First-principles data

[optB88-vdW] In2NP (P-6m2): atomic volume = 25 A^3/atom
[WC] thenardite (Na2SO4) (Fddd), +3% biaxial strain in the (001) plane: E_strain = 6.045 meV/atom, average in-plane stress (tensile positive) = 2.309 GPa
[r2SCAN+D3(BJ)] magnesium orthogermanate (P-3m1), -1.6% uniaxial strain along [11-20]: average electron effective mass = 0.40 m_e
[GFN1-xTB (tight binding)] Ge5C3 (P3m1) (remark: doubtful: this method may have relaxed the cell to another structure than the given one): mean density of states in a window of roughly ±0.2 eV centred on EF = 0.562 states/eV per atom
[WC] ordered In0.25Al0.75N (P3m1) (remark: doubtful: it includes the strain energy of another functional's geometry): ΔHf = -1.1 eV per atom
[MACE-MPA-0 (machine-learned potential)] chalcopyrite magnesium silicon diphosphide, -1.6% uniaxial strain along [001]: E_strain = 0.592 meV/atom, uniaxial stress (+ tensile, − compressive) = -0.540 GPa
[PBE+D3(BJ)] As2AlB3N6 (P3m1), at 2 GPa: relative volume change = -4.615 %
[vdW-DF2] fluorite-type cobalt disilicide, -0.75% biaxial strain in the (110) plane: mean density of states in a window of roughly ±0.2 eV centred on EF = 0.392 states/eV per atom, Fermi velocity averaged over the Fermi surface = 6.785 10⁵ m/s, E_strain = 1.179 meV/atom, average in-plane stress (tensile positive) = -1.942 GPa
[rSCAN] SnZrPb2O6 (Fm-3m): average electron effective mass = 0.30 m_e
[PBEsol] Heusler Co2FeGe (Fm-3m): Fermi velocity averaged over the Fermi surface = 2.504 10⁵ m/s, largest atomic spin magnetic moment = 2.749 μ_B
[PBE] TaSbSe5 (I4mm): mean density of states in a window of roughly ±0.2 eV centred on EF = 0.437 states/eV per atom
[SCAN] ordered Zr0.5Ti0.5O2 (Pc) (remark: doubtful): average electron effective mass = 1.84 m_e
[r2SCAN] Li2Na2OSe (R3m): calculated minimum vertical band gap = 2.318 eV
[HSE06@PBE] ordered ZnS0.875Se0.125 (P3m1): calculated VBM–CBM gap = 3.0 eV
[LDA] titanium disulphide (P-3m1), +3% biaxial strain in the (0001) plane: atomic volume = 18 A^3/atom; vs experiment: unstrained TiS2 (P-3m1): volume 19.14 Å³/atom (diffraction)
[MACE-MPA-0 (machine-learned potential)] Ni2Rh (P-3m1) (remark: without LO-TO splitting): highest-frequency Γ mode without LO–TO splitting = 261 cm^-1
[PBE] AlIn3N4 (P-43m): atomic volume = 15 A^3/atom
[AM05] Mg3SeTe2 (P-3m1): ΔHf = -1.0 eV per atom
[LDA] NiMo (P4/mmm), +1.6% biaxial strain in the (001) plane, other dimensions held: calculated VBM–CBM gap = 0.0 eV
[SevenNet-0 (machine-learned potential)] ordered Mg0.125Cd0.25Zn0.625Se (P3m1): C44 = 14.35 GPa
[GFN1-xTB (tight binding)] Ni2Co2RuSi10 (I4mm), at 4 GPa: atomic volume = 14 A^3/atom
[PBE] ordered ZnS0.5Se0.5 (P-4m2), +1.5% biaxial strain in the (110) plane: harmonic average of the effective mass of holes over crystal directions = 0.291 m_e, E_strain = 2.211 meV/atom, average in-plane stress (tensile positive) = 1.165 GPa
[MACE-MPA-0 (machine-learned potential)] NiCoFeMn (P2/m), -2.25% biaxial strain in the (001) plane: E_strain = 12.31 meV/atom, average in-plane stress (tensile positive) = -8.528 GPa
[revPBE+D3(BJ)] zinc metasilicate ilmenite (remark: doubtful: it includes the strain energy of another functional's geometry): energy per atom referenced to the Cm structure = -232.9 meV/atom